Computed values

formula	space group	case	theory	remark	result	experimental value
rhombohedral Ca₂MnI₆	#148	-	LDA	doubtful	effective mass of electrons 3.80 mₑ	-
Li5CuO4	C2/m	-	WC	-	theoretical direct gap Eg,dir 1.385 eV	-
orthorhombic Ba₃HfZrO₇	#63	-	SCAN	doubtful: it includes the strain energy of another functional's geometry	formation enthalpy -3.60 eV atom⁻¹	-
tetragonal Mg₂Pd₉Au	#123	neutral Mg-on-Pd antisite defect (Mg_Pd) (site 1 of 4), 24-atom supercell	MS0	-	N(E) within ~0.4 eV of EF 0.767 states/eV per atom	-
tetragonal VNi₂Al₃ (110)	#123	7.8 Å thick film	GGA-PBEsol	-	work function 4.64 eV	-
Ta2MoAlN2	P21/m	neutral Al-on-Ta antisite (site 2 of 2), 24-atom cell, from the pure elements	LDA	doubtful: it includes the strain energy of another functional's geometry	ΔEf 0.39 eV	-
monoclinic Mg₆Sn₅Bi	#12	neutral Sn vacancy (V_Sn) (site 1 of 3), 24-atom supercell	GGA-PBEsol	-	N(E) within ~0.4 eV of EF 0.407 states/eV per atom	-
monoclinic MoRh₄	#12	-	rev-vdW-DF2	-	N(E) within ~0.4 eV of EF 1.130 states/eV per atom	-
bcc W	-	-	SevenNet-0 (machine-learned potential)	-	isotropic aggregate VP 4.266 km/s; transverse elastic wave velocity in the polycrystal 1.291 km/s; Debye temperature from elastic constants 173.0 K	longitudinal speed of sound = 5320 m/s, or 5.32 km/s (293 K), transverse speed of sound = 2.89 km/s (polycrystal, 295 K), Debye temperature = 384 K (from elastic constants)
trigonal RhPCl₂	#156	two-dimensional (2D) nanosheet, 2-layer	HSE06+D3	-	cleaving energy 0.23 J/m2	-
ZrTa2MoS8	Pmm2	neutral Ta vacancy (site 2 of 2), 24-atom cell	rVV10	doubtful: the cell, or its vacuum, may be too small for this result	N(E) within ~0.4 eV of EF 0.463 states/eV per atom; degree of spin polarisation around EF 4.31 %; net μ_spin per cell 1.386 μB; maximum local spin moment 0.330 μB	-
triclinic Sn₂GeSi₉	#1	P replacing Sn (P_Sn) (next to 2 Ge and 2 Si), 1 out of 4	SG4	doubtful: it includes the strain energy of another functional's geometry	energy of substitution -0.13 eV	-
monoclinic ordered Cd₀.₄Zn₀.₆S₀.₆Se₀.₄	#8	neutral S vacancy (V_S) (next to 4 Zn), 30-atom supercell	HSE	-	mean outward displacement of first-shell atoms from the defect site -0.122 Å; largest host-atom relaxation distance 0.678 Å	-
hexagonal Pt₅In	#189	-	r²SCAN	-	a 4.871 Å; c lattice constant 4.666 Å	-
orthorhombic BaCaCdPAs (110)	#36	12.7 Å thick film	HSE12s	doubtful: it includes the strain energy of another functional's geometry	surface energy γ 0.88 J/m2	-
tetragonal LaZrSi	#129	-	TM	-	formation enthalpy -0.66 eV atom⁻¹	-
tetragonal SrNi₄Cu₈	#139	-	r²SCAN	-	formation enthalpy 0.01 eV atom⁻¹	-
tetragonal Ba₃ZnN₂O (110)	#123	5.7 Å thick film	SevenNet-0+D3(BJ) (machine-learned potential)	-	surface energy γ 0.39 J/m2	-
orthorhombic Ba₃Al₄ (100)	#71	11.4 Å thick film	TASK	-	N(E) within ~0.2 eV of EF 0.833 states/eV per atom	-
Mg3ZnGa2P2N8	P1	-	PET-OMAD-S+D3(BJ) (machine-learned potential)	-	bulk elastic modulus 174 GPa	-
ordered In₀.₇₅Ga₀.₂₅Se₀.₇₅S₀.₂₅	-	Zn replacing Ga (Zn_Ga) in a sheet, 1 out of 4	r²SCAN	-	a 3.946 Å; lattice parameter b 6.832 Å; vertical height h between the lowest and highest atoms 5.238 Å; mean dopant–neighbour distance over the 4 closest atoms 2.517 Å; relative change in area per atom 0.902 %	-
HfSnO4	I41/amd	-	r²SCAN	-	formation enthalpy -2.62 eV atom⁻¹	-
scheelite-type KRuO₄ (001)	-	12.6 Å thick film	HSE	doubtful	conduction band minimum below the vacuum level 5.18 eV	-
tetragonal CdIn₂O₄	#141	Cu replacing Cd (Cu_Cd), 1 out of 4	HSE	-	theoretical largest eigenvalue gap in the neighborhood of the Fermi level 2.403 eV; theoretical energy gap between occupied and unoccupied states 2.403 eV; net μ_spin per cell 1 μB; maximum local spin moment 0.815 μB	-